First-principles data

Within DFT-PBEsol, rhombohedral La<sub>3</sub>Au<sub>3</sub>AsP<sub>2</sub>H<sub>3</sub> (#146) is found to have a shear modulus (Hill average) of 51.29 GPa, a Young's modulus (Hill average) of 129.9 GPa, a highest zone-centre vibration of the computed cell of 1202 cm⁻¹, an energy of mixing from LaAuAsH and LaAuPH in the P3m1 structure of -1.874 meV/atom, a Poisson's ratio (Hill average) of 0.267 and a longitudinal speed of sound in a polycrystal of 4.202 km/s.
Within WC, the (010) surface plane of orthorhombic Ta<sub>5</sub>Ru (#65) (film thickness 20.5 Å) is found to have a density of states within about 0.2 eV of the Fermi level of 0.888 states/eV per atom.
The (11-20) surface plane of hexagonal Ti<sub>4</sub>AuC<sub>2</sub>As (#187) (film thickness 6.2 Å) was studied in DFT-PBEsol, where its work function equals 3.80 eV.
The (11-20) surface plane of trigonal KNaPH (#156) (film thickness 7.4 Å) was studied in TM (remark: doubtful: it includes the strain energy of another functional's geometry), where its surface energy equals 0.43 J/m².
Within HISS, rhombohedral SnGeO<sub>3</sub> (#148) is found to have a calculated smallest direct gap of 4.289 eV.
Arsenic incorporated on the phosphorus sublattice in monoclinic ScAgP<sub>2</sub>O<sub>7</sub> (#5) (site fraction 1/6) was studied in TPSS, where its calculated widest gap near the Fermi level equals 2.727 eV and its calculated gap between filled and empty levels equals 2.727 eV.
The (100) surface plane of orthorhombic Hf<sub>3</sub>NbCN<sub>2</sub> (#44) (film thickness 11.1 Å) was studied in DFT-r2SCAN, where its work function equals 3.08 eV.
Within DFT-r2SCAN, tantalum incorporated on the scandium sublattice in rhombohedral Sc<sub>2</sub>Pd<sub>4</sub>ZnIn (#166) (site fraction 1/8) is found to have a lattice constant a of 4.533 Å, a lattice constant c of 22.32 Å, a mean distance from the doped site to its 14 nearest neighbours of 2.931 Å and a change in volume per atom of -0.278 %.
Within DFT-HSE06, cadmium incorporated on the gallium sublattice in tetragonal Ga<sub>4</sub>GeSb<sub>2</sub>Te (#121) (site fraction 1/16) is found to have a calculated widest gap near the Fermi level of 0.597 eV and a calculated gap between filled and empty levels of 0.000 eV.
When Ba2BiNbO6 (double perovskite, R-3) is measured, the smallest direct gap is 3.24 eV (film, UV-vis transmission and reflection). Within DFT (LDA), the (010) surface plane of monoclinic Ba<sub>2</sub>BiNbO<sub>6</sub> (#12) (film thickness 12.0 Å) is found to have a calculated smallest direct gap of 2.853 eV.
A 2D sheet of monoclinic Sn<sub>2</sub>PtS<sub>5</sub>Se (#8) (layer count 1) was studied in rVV10, where its energy of formation equals -0.39 eV per atom.
The (100) surface plane of tetragonal MgHg<sub>4</sub>Se<sub>5</sub> (#119) (film thickness 4.3 Å) was studied in DFT-PBEsol, where its calculated band gap equals 1.23 eV.
monoclinic BiSbSe<sub>2</sub>Te (#11) was studied in rVV10, where its energy of formation equals -0.24 eV per atom.
The (11-20) surface of Zn4SSe3 (P3m1) (3.9 Å film) was studied in PBEsol+D3(BJ), where its ionization potential equals 6.25 eV.
Gd substituting for Sr in infinite-layer SrCuO2 (P4/mmm) (1 in 8) was studied in DFT-r2SCAN, where its density of states within about 0.4 eV of the Fermi level equals 0.156 states/eV per atom, its spin polarisation near the Fermi level equals 0.13 %, its net spin moment of the cell equals 7 μB and its largest spin moment on one atom equals 6.945 μB.
Titanium incorporated on the hafnium sublattice (next to 9 Hf, 1 Pd and 4 Pt) in tetragonal Hf<sub>4</sub>PtPd (#123) (x_Ti = 2.78%) was studied in v2-sregTM, where its density of states within about 0.4 eV of the Fermi level equals 0.625 states/eV per atom.
Within DFT-HSE06, tetragonal V<sub>2</sub>CuPtPd<sub>12</sub> (#139) is found to have a calculated band gap of 0.00 eV.
Within DD-RSH-CAM, Sb substituting for Se (site 3 of 7) in InGa7TeSe7 (P3m1) (1 in 21) is found to have a calculated widest gap near the Fermi level of 0.524 eV, a calculated gap between filled and empty levels of 0.086 eV, a net spin moment of the cell of 1 μB and a largest spin moment on one atom of 0.208 μB.
The (110) surface plane of orthorhombic YPtGa<sub>4</sub> (#63) (film thickness 8.1 Å) was studied in r²SCAN+SOC, where its density of states within about 0.2 eV of the Fermi level equals 0.448 states/eV per atom.
Manganese incorporated on the aluminum sublattice in Ti<sub>2</sub>AlC MAX phase (#194) (x_Mn = 12.5%) was studied in HISS, where its density of states within about 0.4 eV of the Fermi level equals 0.276 states/eV per atom, its spin polarisation near the Fermi level equals 1.57 %, its net spin moment of the cell equals 4.616 μB and its largest spin moment on one atom equals 4.576 μB.
monoclinic CaPb<sub>4</sub>Te<sub>2</sub>Se<sub>3</sub> (#8) was studied in DFT-HSE06, where its volume equals 31.1 Å³ per atom.
Within DFT-HSE06, neutral antisite selenium on the sulfur sublattice in rhombohedral Pb<sub>7</sub>S<sub>6</sub>Se (#148) (supercell of 28 atoms) is found to have a calculated widest gap near the Fermi level of 0.853 eV and a calculated gap between filled and empty levels of 0.853 eV.
The (100) surface plane of tetragonal TiW<sub>2</sub>Mn (#129) (film thickness 6.5 Å) was studied in DFT-r2SCAN (remark: doubtful: a missing or small moment may come from starting with too little spin, or none), where its density of states within about 0.2 eV of the Fermi level equals 1.028 states/eV per atom.
Within DFT-PBEsol, PrAl2Si2 (P-3m1) is found to have a density of states within about 0.2 eV of the Fermi level of 1.406 states/eV per atom, a spin polarisation near the Fermi level of 81.49 % and a largest spin moment on one atom of 2.093 μB.
The (100) surface plane of tetragonal KLiZnTe<sub>2</sub> (#119) (film thickness 17.3 Å) was studied in HSEsol, where its calculated smallest direct gap equals 2.041 eV.
Within MACE-MPA-0 (machine-learned potential), a neutral P interstitial in In4N3P (Pm) (32-atom cell, from the pure elements) is found to have a defect formation energy of 1.85 eV.
Within DFT-r2SCAN, the (101) surface plane of monoclinic Ba<sub>5</sub>Mg<sub>4</sub>In<sub>4</sub> (#12) (film thickness 4.7 Å) is found to have a mean distance to the nearest neighbour of 3.086 Å, a distance between the film's outermost nuclei of 3.775 Å and a shortest distance between two atoms of 2.843 Å.
Within PET-OMAD-S (machine-learned potential), tetragonal Ir<sub>2</sub>CuZn (#99) is found to have a lowest optical phonon at the zone centre (negative if imaginary) of 115.1 cm⁻¹.
Within DFT-PBEsol, a neutral vanadium vacancy defect (site 2 of 2) in rhombohedral ScV<sub>2</sub>AlO<sub>6</sub> (#146) (supercell of 40 atoms) is found to have a density of states within about 0.4 eV of the Fermi level of 0.427 states/eV per atom, a spin polarisation near the Fermi level of 98.15 %, a net spin moment of the cell of 11 μB and a largest spin moment on one atom of 1.415 μB.
Carbon incorporated on the oxygen sublattice in corundum-type V<sub>2</sub>O<sub>3</sub> (site fraction 1/24) was studied in HISS, where its net spin moment of the cell equals 30 μB and its largest spin moment on one atom equals 1.667 μB.
Within DFT-r2SCAN, germanium incorporated on the oxygen sublattice in corundum-type Ga<sub>2</sub>O<sub>3</sub> (site fraction 1/24) is found to have a substitution energy of 8.64 eV.
Within r²SCAN+D3(BJ), rhombohedral Sn<sub>2</sub>PtS<sub>6</sub> (#148) is found to have a hole mass (harmonic mean over directions) of 0.674 m_e.